DFT results

At the DD-RSH-CAM level, wurtzite carborundum shows a computed widest gap near the Fermi level of 3.441 eV and a computed gap between filled and empty levels of 3.441 eV. When SiC (P63mc) is measured, the band gap is 3.3 eV (2H, 298 K, indirect, approximate). At the BEEF-vdW level, a Hf dopant on a Ti site in TiS$_{3}$ (titanium trisulphide) in P2$_{1}$/m (1 of 8 replaced) shows a computed widest gap near the Fermi level of 0.406 eV and a computed gap between filled and empty levels of 0.406 eV. In experiments on undoped TiS3 (P21/m), the optical gap is 1.0 eV (rounded literature value). At the GW (G₀W₀@r2SCAN) level, a neutral Cr-on-Fe antisite in FeCr2O4 in Cmcm (42-atom cell) (remark: doubtful) shows a computed widest gap near the Fermi level of 1.127 eV. When undoped FeCr2O4 (Fddd) is measured, the band gap is 2.5 eV (single crystal, 10 K, optical conductivity onset from reflectivity). According to DFT-HSE06, a Ge dopant on a C site (3-fold site) in CsC$_{2}$N$_{5}$ in C2/c (12.5% Ge doping) (remark: doubtful: it relaxed to a cell whose proportions differ from the given one's by over 8%) has a computed widest gap near the Fermi level of 3.654 eV and a computed gap between filled and empty levels of 3.654 eV. According to DFT (LDA), Al$_{2}$B$_{4}$PAs$_{5}$ in Cm has a computed widest gap near the Fermi level of 0.478 eV and a computed gap between filled and empty levels of 0.478 eV. At the DFT-HSE06 level, a S dopant on a P site (site 6 of 8) in InGaP$_{2}$ in R3m (12.5% S doping) shows a computed widest gap near the Fermi level of 0.613 eV and a computed gap between filled and empty levels of 0.000 eV. When undoped InGaP2 (alloy, F-43m) is measured, the band gap is 1.9 eV (295 K). At the r2SCANh level, CaY$_{2}$O$_{4}$ in Fd-3m shows a computed widest gap near the Fermi level of 5.666 eV and a computed gap between filled and empty levels of 5.666 eV. At the DFT-HSE06 level, a Pb dopant on a Ta site (next to 4 N and 2 O) in γ-TaNO (1 of 16 replaced) shows a computed widest gap near the Fermi level of 1.628 eV, a computed gap between filled and empty levels of 1.628 eV, a net spin moment of the cell of 1 μB and a largest spin moment on one atom of 0.646 μB. Measurements on undoped TaNO (C2/m) find an optical gap of 2.15 eV (roughly, at an unstated temperature).